With PBE, we obtain for LaZn (Pm-3m, no. 221) (keeping the YZn lattice) (remark: without LO-TO splitting) a highest phonon wavenumber at q = 0 (without LO–TO splitting) of 149 1/cm.
Calculations on Y2Sn2O5Se2 (I4/mmm) (at 4 GPa) with optB88-vdW yield a calculated band gap E_g of 0.00 eV.
With PBEsol, we obtain for HgGaSe2Br (P2/m, no. 10) a mass density of 6.225 g/cc, a mean nearest-neighbour distance of 2.620 Å, a lattice parameter along the a axis of 4.790 Å, a length of lattice vector b of 3.699 Å, a lattice constant c of 7.802 Å and an interaxial angle β in the conventional cell of 101.3 °.
With PET-OMat-S (machine-learned potential), we obtain for Sc2AlInN4 (Fmmm, no. 69) a speed of sound (shear waves, polycrystal) of 4.783 km/s and a Debye temperature derived from elastic moduli of 705.7 K.
Calculations on Mg2ZnO3 (P-3m1, no. 164) (uniaxial strain ∥ [0001]: -0.8%) with HSE06@PBE yield a calculated band gap E_g of 5.06 eV.
With PBEsol, we obtain for Hf4AlN3 (P63/mmc, no. 194) a lattice parameter along the a axis of 3.165 Å, a lattice constant c of 24.59 Å, a mass density of 12.19 g/cc and a mean nearest-neighbour distance of 2.313 Å.
With PBE+D3(BJ), we obtain for W3MoS4Se4 (P3m1, no. 156) (+2.4% [1-100] uniaxial strain, lateral dimensions fixed) a calculated band gap E_g of 0.68 eV.
As measured, SnTiO3 (R-3) has a band gap of 1.82 eV (powder, diffuse reflectance). With PBEsol, we obtain for cubic perovskite SnTiO3 a calculated band gap E_g of 1.00 eV.
With SevenNet-0 (machine-learned potential), we obtain for Hf2Ti2VN5 (R3m, no. 160) an E_f of -1.59 eV atom⁻¹.
With WC, we obtain for GaAlAs2 (Cm) (+1.6% biaxial strain in the (100) plane) a calculated band gap E_g of 0.83 eV.
Experiment gives GaSb (F-43m) a highest zone-centre phonon of 226 cm⁻¹ (by Raman scattering, on a bulk sample). With PET-OMat-S+D3(BJ) (machine-learned potential), we obtain for GaSb (keeping the AlSb lattice) (remark: without LO-TO splitting) a highest phonon wavenumber at q = 0 (without LO–TO splitting) of 219 1/cm.
In experiments on AlSb (F-43m), the band gap is 1.63 eV (300 K). With PBEsol, we obtain for AlSb (Cmcm, no. 63) a calculated band gap E_g of 0.00 eV.
When unstrained Sr2Fe2OS2F2 (I4/mmm) is measured, the volume is 16.32 Å³/atom (293 K, diffraction). Calculations on Sr2Fe2OS2F2 (I4/mmm) (+1% uniaxial strain along [100]) with PET-OMat-S (machine-learned potential) yield an atomic volume of 17.1 Å³/atom.
With PBEsol, we obtain for Pb3ZrSn2O9 (P4mm, no. 99) an atomic volume of 13.9 Å³/atom.
With r²SCAN+D3(BJ)-ATM, we obtain for ZnSnF6 (Pm, no. 6) (remark: doubtful) a harmonic mean of the directional hole effective masses of 8.216 m_e.
Calculations on SnMoSe4 (P3m1) with r²SCAN+rVV10 yield an E_f of -0.36 eV atom⁻¹.